DFT results

As1 Hg1 K1 in P6_3/mmc, hexagonal by DFT (PBEsol) -> atomic volume 29.5 Å³/atom; vs observed: volume 29.24 Å³/atom (diffraction)
Hf1 N4 V1 Zr2 in C2/m, monoclinic by DFT (r2SCAN) -> magnetic moment per atom 0.21 μB per atom